Computed values

Calculations on magnesium orthogermanate (space group Fddd) with rigid-ion Morse (force field) yield a mean atomic volume of 11.8 Å3/atom. Experiment gives Mg2GeO4 (Fd-3m) a volume of 10.01 Å³/atom (diffraction).
Calculations on InGaP2 (space group P4/mmm) with optB88-vdW yield a mean atomic volume of 20.2 Å3/atom.
With PBEsol, we obtain for MgCd3Te4 (space group Pm-3m) a mean atomic volume of 26.8 Å3/atom.
Calculations on InGa5NP4As (space group R3) with HSE06 yield a mean atomic volume of 19.8 Å3/atom.
With SevenNet-0 (machine-learned potential), we obtain for LaIrSbO (space group P4/nmm) a mean atomic volume of 21.0 Å3/atom.
Calculations on VAgAl2 (space group P4/mmm) with r2SCAN+D3(BJ)-ATM yield a mean atomic volume of 15.0 Å3/atom.
Calculations on chalcopyrite copper gallium selenide (space group I-42d) with TM yield a mean atomic volume of 21.5 Å3/atom. As measured, it has a volume of 21.76 Å³/atom (293 K, diffraction).
Calculations on SrCa3Ge2 (space group Pmc21) with PET-OMat-S (machine-learned potential) yield a mean atomic volume of 29.7 Å3/atom.